C4H2N5O6Rb (Pc): theory against experiment

Volume: calculated: r2SCAN+rVV10 11.73 Å³/atom | lab: 12.11 Å³/atom (170 K, diffraction)